First-principles data

r2SCAN meta-GGA gives the (100) surface of ordered In0.8Ga0.2Sb (I-4m2) (7.0 Å thick layer) a VBM depth below vacuum of 4.76 eV.
vdW-DF-C09 predicts that the (001) surface of La1 O3 Y1 (C2/m) (5.7 Å thick layer) has a VBM depth below vacuum of 4.86 eV.
DFT (PBE) predicts that the (0001) surface of β-Si3N4 (P63/m) (4.4 Å film) has a VBM depth below vacuum of 5.84 eV.
DFT (PBEsol) gives a sheet of WSSe a VBM depth below vacuum of 5.39 eV.
HSE06@PBE gives a 2D form of matlockite-type BiOI (3L) a VBM depth below vacuum of 6.84 eV.
SCAN gives the (010) surface of LiInSe2 (Pna21) (12.6 Å film) a VBM depth below vacuum of 6.31 eV.
Experiment gives O2 Ti1 (phase not stated) an ionisation energy of 7.3 eV. DFT-LDA gives the (10-11) surface of O2 Ti1 (P3_221) (7.8 Å thick layer) a VBM depth below vacuum of 8.43 eV.
r2SCAN meta-GGA gives the (11-20) surface of GaAl4PAs4 (R3m) (8.0 Å film) a VBM depth below vacuum of 5.62 eV.
HSE06 hybrid DFT gives a sheet of SnSSe (P21/m) (2 layers) a VBM depth below vacuum of 6.60 eV.
DFT (PBEsol) gives the (001) surface of anticotunnite Na2S (8.3 Å thick layer) a VBM depth below vacuum of 3.79 eV.
r2SCAN meta-GGA gives the (100) surface of O5 Ti1 W1 (Pmn2_1) (7.6 Å thick layer) a VBM depth below vacuum of 7.32 eV.
DFT (PBEsol) predicts that the (11-20) surface of Na1 S2 Y1 (R-3m) (7.9 Å thick layer) has a VBM depth below vacuum of 5.03 eV.
DFT-LDA predicts that the (010) surface of ordered CdS0.75Se0.25 (Cm) (8.5 Å thick layer) has a VBM depth below vacuum of 6.24 eV.
DFT (PBE) predicts that the (11-20) surface of Al4 As3 Ga1 Sb2 (R3m) (8.4 Å thick layer) has a VBM depth below vacuum of 5.01 eV.
r2SCAN+D3(BJ) gives a 2D form of Ga1 In1 S1 Se1 (P6_3mc) (1 ML) (remark: doubtful) a VBM depth below vacuum of 6.11 eV.
DFT-LDA predicts that the (010) surface of Si2N2O (Cmc21) (11.0 Å film) has a VBM depth below vacuum of 6.86 eV.
DFT (PBEsol) gives the (0001) surface of 4H-Ge (hydrogen-terminated film, 13.4 Å thick) a VBM depth below vacuum of 4.26 eV.
PBE+D3(BJ) predicts that a 2D form of Bi1 Sb1 Se1 Te2 (R3m) (3L) (remark: doubtful) has a VBM depth below vacuum of 4.76 eV.
HSE06@PBE gives the (001) surface of scheelite-type BaWO4 (I4_1/a) (12.9 Å thick layer) a VBM depth below vacuum of 8.15 eV.
DFT (PBEsol) gives the (0001) surface of hexagonal La2O3 (18.1 Å thick layer) a VBM depth below vacuum of 5.52 eV.
As measured, the (110) surface of Ga1 P1 (F-43m) has an ionisation energy of 5.95 eV ((110) face). PW91 predicts that the (110) surface of Ga1 P1 (9.6 Å thick layer) has a VBM depth below vacuum of 5.40 eV.
DFT (PBEsol) gives a sheet of InSbSeTe2 (R3m) (2 layers) (remark: doubtful) a VBM depth below vacuum of 4.52 eV.
PBE+D3 predicts that a 2D form of Bi1 Cl4 Li1 (C2/m) (2L) has a VBM depth below vacuum of 7.21 eV.
Experiment gives SiO2 (amorphous) an ionisation energy of 9.4 eV. DFT (PBEsol) predicts that the (001) surface of α-cristobalite SiO2 (7.0 Å thick layer) has a VBM depth below vacuum of 8.08 eV.